Calculated properties

monoclinic Cs3Nb2AsSe11 [Cc, no. 9] by AM05 → cell parameter a 15.271 Å, lattice parameter b 14.321 Å, c-axis lattice parameter 10.293 Å, lattice angle β 95.60 degrees
orthorhombic BaSm2ZnO5 [Pnma, no. 62] by HSE06+D3 → cell parameter a 12.424 Å, lattice parameter b 5.746 Å, c-axis lattice parameter 7.128 Å [experimental value: a = 7.204, b = 12.588, c = 5.812 Å (orthorhombic green phase (BaY2CuO5 type), (Pbnm setting, x-ray powder Rietveld refinement, on the paper's own axes)]
Ba3Gd2P4S16 [Pbcn] by rVV10 → cell parameter a 19.248 Å, lattice parameter b 10.334 Å, c-axis lattice parameter 12.744 Å [experimental value: a = 19.127, b = 10.28, c = 12.648 Å (293 K, diffraction, on the paper's own axes)]
monoclinic MoF5 (molybdenum pentafluoride) [C2/m, no. 12] by HSE06 hybrid DFT (remark: it relaxed far from the starting structure) → cell parameter a 10.376 Å, lattice parameter b 14.674 Å, c-axis lattice parameter 6.091 Å, lattice angle β 87.48 degrees [experimental value: a = 9.472, b = 14.12, c = 5.086 Å (single crystal, 100 K, single-crystal XRD, on the paper's own axes)]
Co2VGa [Fm-3m] by HSE06+D3 → cell parameter a 5.669 Å [experimental value: a = 5.783 Å (L2_1 cubic full Heusler, 300 K, powder XRD)]
CaPtO3 [Cmcm] by HSE06+D3 → cell parameter a 3.095 Å, lattice parameter b 9.809 Å, c-axis lattice parameter 7.261 Å [experimental value: a = 3.126, b = 9.92, c = 7.351 Å (on the paper's own axes)]
trigonal Sr5Nb4O15 [P-3c1, no. 165] by DFT-LDA → cell parameter a 5.593 Å, c-axis lattice parameter 22.525 Å [experimental value: a = 5.666, c = 22.968 Å (293 K, diffraction)]
gamma-silver(I) tungstate by PBE0 → cell parameter a 9.428 Å [experimental value: a = 9.335 Å (powder X-ray diffraction)]